{"formula": "Ni8LaSi3", "sg": "C2/c", "xc": "r2SCAN meta-GGA", "cell volume per atom [A^3/atom]": 12}
{"formula": "Au2BaTe2S6", "sg": "P-1", "xc": "r²SCAN+rVV10", "cell volume per atom [A^3/atom]": 31}
{"formula": "Ti6C4P", "sg": "Cmcm", "xc": "r2SCAN meta-GGA", "cell volume per atom [A^3/atom]": 12}
{"formula": "CdCsAsO4", "sg": "P21/m", "xc": "r2SCAN meta-GGA", "cell volume per atom [A^3/atom]": 18}
{"formula": "C4H4ClN3", "sg": "P21/c", "lab value": "volume 11.87 Å³/atom (294 K, diffraction)", "xc": "r²SCAN+rVV10", "cell volume per atom [A^3/atom]": 10}
{"formula": "Fr3ScS3", "sg": "C2/m", "xc": "r²SCAN+rVV10", "cell volume per atom [A^3/atom]": 39}
{"formula": "Ga4FeMgO8", "sg": "Cm", "xc": "r²SCAN+U", "cell volume per atom [A^3/atom]": 10}
{"formula": "Pt4PdRh3", "sg": "I4/mmm", "xc": "r2SCAN meta-GGA", "cell volume per atom [A^3/atom]": 15}
{"formula": "ordered Ba0.4Sr0.4Ca0.2", "sg": "Immm", "xc": "r2SCAN meta-GGA", "cell volume per atom [A^3/atom]": 57}
{"formula": "AuSi2As4", "sg": "I-42m", "xc": "r2SCAN meta-GGA", "cell volume per atom [A^3/atom]": 22}
{"formula": "Bi6PbO12", "sg": "R-3", "xc": "r2SCAN meta-GGA", "cell volume per atom [A^3/atom]": 15}
{"formula": "RbPd2S3", "sg": "R-3m", "xc": "r2SCAN meta-GGA", "cell volume per atom [A^3/atom]": 24}
{"formula": "ordered Rb1.5Li0.5NpS3", "sg": "C2/m", "xc": "r²SCAN+rVV10", "cell volume per atom [A^3/atom]": 27}
{"formula": "InZnAg", "sg": "P4/nmm", "xc": "r2SCAN meta-GGA", "cell volume per atom [A^3/atom]": 19}
{"formula": "AlPd6Y12", "sg": "Im-3", "xc": "r2SCAN meta-GGA", "cell volume per atom [A^3/atom]": 26}
{"formula": "MoBi14O24", "sg": "P1", "xc": "r2SCAN meta-GGA", "cell volume per atom [A^3/atom]": 17}